Computed values

Sr₂La₂NiW₂O₁₂ (R-3m), at 5 GPa by HSE06 → magnetization M 0.1 Bohr magnetons per atom [measured: Sr2La2NiW2O12 (R-3) at ambient pressure: saturation moment per atom 0.1016 μB (powder, 2 K, SQUID saturation magnetization)]
Fe₃B (triiron boride) (Pnma), +1.5% uniaxial strain along [001] by HSE06 → magnetization M 2.0 Bohr magnetons per atom
Co₄NiPt₄Cu (Cm), at 4.5 GPa by r2SCAN → magnetization M 1.0 Bohr magnetons per atom
MgLa₂FeO₆ (C2/m) by WC → magnetization M 0.2 Bohr magnetons per atom
Mg₅MnS₆ (C2/m) by HSE12s → magnetization M 0.4 Bohr magnetons per atom
Ru₂FeAl (Fm-3m), +1.6% biaxial strain in the (110) plane by HISS (remark: not the ground state) → magnetization M 1.1 Bohr magnetons per atom
FeMoS₄Cl (P4/nmm) by sX-LDA → magnetization M 0.0 Bohr magnetons per atom
EuMgBi₂ (I4/mmm) by HSE06 → magnetization M 1.7 Bohr magnetons per atom